DFT results

DFT-r2SCAN run on Pm₂YSi₂ (P4/mbm) finished: volume per atom = 25 Å3/atom
r2SCAN+rVV10 run on CuN3 (I41/amd) finished: volume per atom = 11 Å3/atom
DFT-r2SCAN run on pyrochlore Bi₂Pt₂O₇ finished: volume per atom = 13 Å3/atom; vs experiment: volume = 12.68 Å³/atom (diffraction)
DFT-r2SCAN run on Y4HfN5 (I4) finished: volume per atom = 14 Å3/atom
DFT-r2SCAN run on PbBi2Nb2O9 (I4/mmm) finished: volume per atom = 14 Å3/atom; vs experiment: volume = 13.78 Å³/atom (diffraction)
DFT-r2SCAN run on Cu2Sb-type MnAlGe finished: volume per atom = 15 Å3/atom; vs experiment: volume = 15.15 Å³/atom (diffraction)
DFT-r2SCAN run on ScTi₄N₅ (Immm) finished: volume per atom = 10 Å3/atom
r2SCAN+rVV10 run on NbRhSb (F-43m) finished: volume per atom = 20 Å3/atom
DFT-r2SCAN run on ZnSc₃N₂ (P6₃/mmc) finished: volume per atom = 14 Å3/atom
DFT-r2SCAN run on MgHgSe2 (Pmn21) finished: volume per atom = 28 Å3/atom
r2SCAN+rVV10 run on La3InTe2 (Immm) finished: volume per atom = 34 Å3/atom
DFT-r2SCAN run on zircon-type SmCrO₄ finished: volume per atom = 14 Å3/atom; vs experiment: volume = 13.88 Å³/atom (diffraction)
DFT-r2SCAN run on CrB-type ScGa finished: volume per atom = 20 Å3/atom; vs experiment: volume = 19.98 Å³/atom (diffraction)
r2SCAN+rVV10 run on Zr2SnC MAX phase (P63/mmc) finished: volume per atom = 18 Å3/atom
r2SCAN+rVV10 run on Pa2VS6 (P21/c) finished: volume per atom = 20 Å3/atom
r2SCAN+rVV10 run on graphite (C) (P6₃/mmc) finished: volume per atom = 9 Å3/atom; vs experiment: volume = 8.82 Å³/atom (diffraction)
DFT-r2SCAN run on ZrTi₂Sb (P4₂/mmc), no spin finished: volume per atom = 19 Å3/atom
DFT-r2SCAN run on HfTiN₂ (P4/mmm) finished: volume per atom = 11 Å3/atom
DFT-r2SCAN run on Y₆Al₂N (Fm-3m) finished: volume per atom = 25 Å3/atom
DFT-PBEsol run on SrNi₄Sn₂ (I4/mcm) finished: volume per atom = 17 Å3/atom
DFT-r2SCAN run on Nb₅Sn (Cmmm) finished: volume per atom = 19 Å3/atom
DFT-r2SCAN run on TlIn₃Se₄ (I422) finished: volume per atom = 29 Å3/atom
DFT-r2SCAN run on kappa-phase Hf₉W₄B finished: volume per atom = 19 Å3/atom
DFT-r2SCAN run on ZrNi2Si3 (I4/mmm) finished: volume per atom = 14 Å3/atom